Task: estimate the r2SCAN+rVV10 result for CuPdBr4 in C2/m.
Answer: cell volume per atom 26.4 Å^3/atom

Q: What does r2SCAN+rVV10 give for C26H18Cl2N2Pd in P-1?
A: The cell volume per atom is 10.9 Å^3/atom.

Q: What does r2SCAN give for olivine-type Er2ZnS4?
A: The cell volume per atom is 23.3 Å^3/atom.

Task: estimate the r2SCAN result for NaTlZrF6 in P-31c.
Answer: cell volume per atom 18.8 Å^3/atom

Q: What does r2SCAN give for Cs2SrPa2O7 in I4/mmm?
A: The cell volume per atom is 19.3 Å^3/atom.

Q: What does r2SCAN give for Sc3AsTe2 in C2/c?
A: The cell volume per atom is 23.8 Å^3/atom.

Q: What does r2SCAN give for CeYSeS in R3m?
A: The cell volume per atom is 24.1 Å^3/atom.

Task: estimate the r2SCAN result for Cu8Ag in I4/mmm.
Answer: cell volume per atom 12.1 Å^3/atom

Q: What does r2SCAN give for Ir2ZrGe in Cmcm?
A: The cell volume per atom is 16.2 Å^3/atom.

Q: What does r2SCAN give for Sc8MgC4 in C2/m?
A: The cell volume per atom is 17.7 Å^3/atom.

Q: What does r2SCAN give for Ba2AuN2 in C2/c?
A: The cell volume per atom is 24.9 Å^3/atom.

Q: What does r2SCAN+rVV10 give for Sr3EuN2I2 in P3m1?
A: The cell volume per atom is 26.0 Å^3/atom.

Task: estimate the r2SCAN result for Ta2FeCoRh2Zn2 in P-4m2.
Answer: cell volume per atom 13.8 Å^3/atom

Q: What does r2SCAN give for TiPtP in P-62m?
A: The cell volume per atom is 14.6 Å^3/atom.

Q: What does r2SCAN give for Mg3PuN4 in P2/c?
A: The cell volume per atom is 11.3 Å^3/atom.

Measurements on C3H4N4O (P21/c) find a volume of 9.48 Å³/atom (298 K, diffraction).
Q: What does r2SCAN+rVV10 give for C3H4N4O in P21/c?
A: The cell volume per atom is 8.7 Å^3/atom.

Task: estimate the r2SCAN+rVV10 result for Ba2MgSnTe5 in Cmc21.
Answer: cell volume per atom 35.9 Å^3/atom

Task: estimate the r2SCAN result for BaMgGa in P-62m.
Answer: cell volume per atom 30.4 Å^3/atom

Task: estimate the r2SCAN result for YNbON2 in Pmc21.
Answer: cell volume per atom 12.4 Å^3/atom

Task: estimate the r2SCAN+rVV10 result for Sr2BiH in P4/nmm.
Answer: cell volume per atom 27.8 Å^3/atom

Task: estimate the r2SCAN result for K2Cd(N3)4 in C2/m.
Answer: cell volume per atom 15.9 Å^3/atom

Q: What does r2SCAN give for YCuGa2 in R-3m?
A: The cell volume per atom is 18.6 Å^3/atom.

Task: estimate the r2SCAN+rVV10 result for Y6BiSb3Te2 in C2/m.
Answer: cell volume per atom 29.6 Å^3/atom

Q: What does r2SCAN give for MoGaAl in P-1?
A: The cell volume per atom is 15.2 Å^3/atom.